Computed values

Neutral Teᵢ in Cd₂Zn₄SeTe₅ (P3m1, no. 156) (36-atom supercell, elemental reference states) was studied in HSE06 hybrid DFT (remark: doubtful: it includes the strain energy of another functional's geometry), where its formation energy E_f equals 2.4 eV.
Within HSE06 hybrid DFT, a (010)-oriented surface of Ba₂AgIn₂ (C2/m, no. 12) (7.8-Å-thick slab) (remark: doubtful: it includes the strain energy of another functional's geometry) is found to have a specific surface energy of 0.5 J/m2.
Measurements on Ni0.5Pt0.5 (alloy, Fm-3m) find an ordered moment of 0.28 μB (for Ni, magnetic diffuse neutron scattering). Within TPSS, L10 NiPt (P4/mmm) is found to have a density of states N(E) averaged over approximately EF ± 0.4 eV of 1.370 states/eV per atom, a spin polarization P close to the Fermi level of -35.93 % and a maximum site-projected spin moment of 0.717 Bohr magnetons.
The (100) surface of WAg (Cmme) (4.7 Å film) was studied in r2SCAN meta-GGA, where its specific surface energy equals 1.8 J/m2.
Within GGA-PBEsol, Cu_Hg in ordered Cd₀.₅Hg₀.₂₅Zn₀.₂₅S (Pm, no. 6) (1 of 4 replaced) (remark: doubtful) is found to have a net spin magnetization integrated over the cell of 0.400 Bohr magnetons and a maximum site-projected spin moment of 0.117 Bohr magnetons.
Pd_Pt (next to 4 Pt and 8 W) in WPt (Amm2, no. 38) (1 of 18 replaced) was studied in r2SCAN+rVV10, where its ΔE_sub equals 0.6 eV.
Y_Cr (12-fold site) in delta-Cr (1 of 32 replaced) was studied in AM05 (remark: doubtful: it includes the strain energy of another functional's geometry), where its ΔE_sub equals 4.3 eV.
A (11-20) film of Rb3HCl2 (about 9 Å thick ({110} on the underlying cubic axes)) was studied in HSE06 hybrid DFT, where its IP equals 4.4 eV.
Within GGA-PBEsol, Pb_As in CsCl-type UAs (1 of 16 replaced) is found to have a unit-cell edge length a of 3.468 Å, an average distance from the dopant site to its 8 nearest neighbors of 3.122 Å and a ΔV_atom/V_atom of 1.539 %.
Within DFT-LDA, Pb substituting for Pd (11-fold site) in hexagonal Pd2Ge (P-62m) (16.7% Pb) is found to have a density of states N(E) averaged over approximately EF ± 0.4 eV of 0.370 states/eV per atom.
Within rev-vdW-DF2, a (110)-oriented surface of RuZn₄ (I4/m, no. 87) (4.4-Å-thick slab) (remark: doubtful: it includes the strain energy of another functional's geometry) is found to have a specific surface energy of 1.2 J/m2.
Within r2SCAN meta-GGA, HfWN₂ (P6̄, no. 174) is found to have a density of states N(E) averaged over approximately EF ± 0.4 eV of 0.155 states/eV per atom.
Within HSE06 hybrid DFT, Th₂N₂S (P3̄m1, no. 164) is found to have a calculated electronic band gap of 2.4 eV.
Within r2SCAN+D3(BJ), P_Se in HfSnS₃Se (P1̄, no. 2) (1 of 4 replaced) is found to have a unit-cell edge length a of 3.653 Å, a unit-cell parameter b of 6.368 Å, a cell length c of 12.36 Å, an average distance from the dopant site to its 3 nearest neighbors of 2.548 Å and a ΔV_atom/V_atom of -2.076 %.
Au_Hg in CdHgOSe (Pca2₁, no. 29) (1 of 8 replaced) was studied in GGA-PBEsol, where its density of states N(E) averaged over approximately EF ± 0.4 eV equals 0.165 states/eV per atom.
A (100)-oriented surface of ordered Hf₀.₅Zr₀.₅NbSi (I4mm, no. 107) (3.8-Å-thick slab) was studied in vdW-DF3-opt1, where its WF equals 4.0 eV.